| compound | space group | system | theory | remark | result | experimental value |
|---|---|---|---|---|---|---|
| HfZrCl8 | P2 | +2% biaxial strain in the (100) plane, other dimensions held | DFT (LDA) | - | conduction-band effective mass 3.57 m_0 | - |
| Ga3P2As | P3m1 | +1.5% shear strain between [11-20] and [0001] | CHGNet 0.3.0 (machine-learned potential) | - | strain energy per atom 0.188 meV per atom; σ_shear 0.176 GPa | - |
| TiPbCSn | P3m1 | at 4 GPa | DFT-PBEsol | - | unit-cell parameter a 3.339 Å; calculated density 8.233 g/cc; average nearest-neighbor distance ⟨dNN⟩ 2.364 Å; minimum distance from Sn to its nearest neighbors 2.098 Å; d_max from Sn to its first coordination shell 2.111 Å | - |
| InGaN2 | P3m1 | - | PET-OMat-S+D3(BJ) (machine-learned potential) | - | bulk modulus 143 GPa | - |
| CdF2 | P42/mnm | - | DFT-PBEsol | - | mean atomic volume 15.2 A^3/atom | CdF2 (Fm-3m): volume = 13.03 Å³/atom (diffraction) |
| HfTi3Si8 | C222 | +1% biaxial strain in the (001) plane | SevenNet-l3i5 (machine-learned potential) | - | strain energy per atom 2.528 meV per atom; average in-plane normal stress (+ tensile, − compressive) 2.724 GPa | - |
| TaNbAsP | Imm2 | - | PET-OMAD-S (machine-learned potential) | - | mean atomic volume 16.3 A^3/atom | - |
| TiMoCu2 | P4mm | - | EAM (force field) | doubtful: it relaxed to a cell whose proportions differ from the given one's by over 8%; without LO-TO splitting | highest-frequency Γ mode without LO–TO splitting 245 cm^-1 | - |